First-principles data

We ran GGA-PBEsol on BiSeI in Pnma and found that its lattice parameter along the a axis is 8.633 Å, its b-axis lattice constant is 4.181 Å and its c-axis length is 10.643 Å. In the lab, BiSeI (Pnma) shows a = 8.707, b = 4.22, c = 10.584 Å (on the paper's own axes).

When PbTl₄Te₃ in I4/mcm, tetragonal is calculated with vdW-DF2, the lattice parameter along the a axis is 9.356 Å and the c-axis length is 14.115 Å. Measurements on PbTl4Te3 (I4/mcm) find a = 8.841, c = 13.056 Å (tetragonal, X-ray diffraction).

We ran B3LYP on strontianite (SrCO3) in Pnma and found that its lattice parameter along the a axis is 6.172 Å, its b-axis lattice constant is 5.150 Å and its c-axis length is 8.491 Å. Measurements on it find a = 6.027, b = 5.107, c = 8.414 Å (diffraction, on the paper's own axes).

We ran PBE+D3 on PdSn2 in I41/acd and found that its lattice parameter along the a axis is 6.511 Å and its c-axis length is 24.459 Å. Experiment gives it a = 6.49, c = 24.39 Å (low-temperature, tI48).

When zinc-blende CuCl in F-43m is calculated with GGA-PBE, the lattice parameter along the a axis is 5.429 Å. Measurements on it find a = 5.42 Å (ZnS type).

When PrPt2 in Fd-3m is calculated with GGA-PBEsol, the lattice parameter along the a axis is 7.728 Å. Measurements on it find a = 7.709 Å.

When lutetium manganite in P6₃cm, hexagonal is calculated with vdW-DF3-opt2, the lattice parameter along the a axis is 5.988 Å and the c-axis length is 11.441 Å. When it is measured, a = 6.038, c = 11.361 Å (293 K, diffraction).

We ran PBE+D3 on palmierite-type barium orthovanadate and found that its lattice parameter along the a axis is 5.790 Å and its c-axis length is 21.294 Å. Experiment gives it a = 5.781, c = 21.289 Å (powder X-ray diffraction).

When Cu3PS4 in Pmn21 is calculated with SCAN, the lattice parameter along the a axis is 7.213 Å, the b-axis lattice constant is 6.269 Å and the c-axis length is 6.019 Å. In the lab, Cu3PS4 (Pmn21) shows a = 7.282, b = 6.339, c = 6.075 Å (diffraction, on the paper's own axes).

We ran OFR2 on NiAs-type PbPt and found that its lattice parameter along the a axis is 4.303 Å and its c-axis length is 5.485 Å. Experimentally, PbPt (P63/mmc) has a = 4.26, c = 5.47 Å (diffraction).

When sodium ditungstate in Cmce, orthorhombic is calculated with HSE06+D3 (remark: D3 may have made this false), the lattice parameter along the a axis is 7.176 Å, the b-axis lattice constant is 11.751 Å and the c-axis length is 14.572 Å. When Na2W2O7 (Cmce) is measured, a = 7.216, b = 11.899, c = 14.716 Å (diffraction, on the paper's own axes).

When Ag2CrO4 in Pnma is calculated with revPBE (remark: it relaxed far from the starting structure), the lattice parameter along the a axis is 14.790 Å, the b-axis lattice constant is 7.130 Å and the c-axis length is 6.356 Å. As measured, Ag2CrO4 (Pnma) has a = 10.065, b = 7.013, c = 5.538 Å (powder X-ray diffraction, on the paper's own axes).